DFT results

crystal & space group & case & functional & volume [Å³ per atom] & measured \\
\hline
Sr2YAgSe4 & P2/m & at 2 GPa & vdW-DF-cx & 26 & - \\
MoPd3 & I4/mmm & - & GGA-PBEsol & 15 & - \\
Hf4PtRh & P4/mmm & - & GGA-PBEsol & 18 & - \\
WMoRuPt & Ama2 & - & HSEsol+SOC & 15 & - \\
Zn3CdS4 & P-43m & - & PET-OMAD-S (machine-learned potential) & 21 & - \\
NaLi3B2F10 & C2/m & +1% biaxial strain in the (001) plane & WC & 11 & - \\
Rh5Pt & Cmmm & - & GGA-PBEsol & 14 & - \\
TiCu3Al2 & P4/mmm & - & PET-OMat-S (machine-learned potential) & 14 & - \\
MoSbAs & C2/m & - & r²SCAN & 20 & - \\
La7In & Fm-3m & uniaxial strain ∥ [110]: +3% & r²SCAN & 35 & - \\
Ta2O5 & C2/m & - & rev-vdW-DF2 & 14 & Ta2O5 (Pmmm): volume = 12.73 Å³/atom (diffraction) \\
PbMgSe2 & R3m & - & r²SCAN+rVV10 & 29 & - \\
Pd3In & Pm-3m & -1.6% uniaxial strain along [110] & HSE06 & 16 & - \\
GaGe2Bi & I-42d & - & r²SCAN & 27 & - \\
MgYPdAu & F-43m & - & LDA & 19 & - \\
PbSnZn2Te4 & I-4 & - & HSE06 & 37 & - \\
BaNiSn3 & I4mm & - & r²SCAN & 26 & - \\
Li4CuNCl2 & Immm & - & PET-OMat-S (machine-learned potential) & 16 & - \\
Ta2NbRu6Pt3 & C2/m & at 8 GPa & SevenNet-0 (machine-learned potential) & 15 & - \\
NOF & P2_12_12_1 & at 3 GPa & r²SCAN+D3(BJ) & 11 & - \\
ScAlO3 & R-3c & - & MACE-MPA-0 (machine-learned potential) & 10 & ScAlO3 (Pnma): volume = 9.30 Å³/atom (283 K, diffraction) \\
Li4HfS4 & I-42m & - & OFR2 & 21 & - \\
Pb4SiGe3 & P3m1 & - & AM05 & 32 & - \\
GaAl5NAs5 & P3m1 & - & HSE06 & 21 & - \\